DFT results

## TiPbCSn [P3m1], at 1 GPa
MACE-MPA-0 (machine-learned potential) results
volume: 21 Å³/atom

## CsH2AsO4 [P21/m], uniaxial strain ∥ [100]: -0.5%
MACE-MPA-0 (machine-learned potential) results
volume: 17 Å³/atom
measured: unstrained CsH2AsO4 (Fdd2): volume 15.72 Å³/atom (diffraction)

## TiTaRuCu intermetallic [F-43m], at 6 GPa
MACE-MPA-0 (machine-learned potential) results
volume: 15 Å³/atom

## δ-WC
r²SCAN results
volume: 10 Å³/atom
measured: volume 10.32 Å³/atom (diffraction)

## scandium yttrium nitride Sc2YN3 [I4/mmm]
LDA results
volume: 12 Å³/atom

## TiTa2NbCo8 intermetallic [P3m1]
MACE-MPA-0 (machine-learned potential) results
volume: 13 Å³/atom

## tetragonal CoLa2O4 [I4/mmm], -2% (110) biaxial strain
MACE-MPA-0 (machine-learned potential) results
volume: 14 Å³/atom
measured: unstrained CoLa2O4 (Cmce): volume 13.50 Å³/atom (diffraction)

## lead zirconium ruthenium oxide Pb2ZrRuO6 [I4mm]
MACE-MPA-0 (machine-learned potential) results
volume: 14 Å³/atom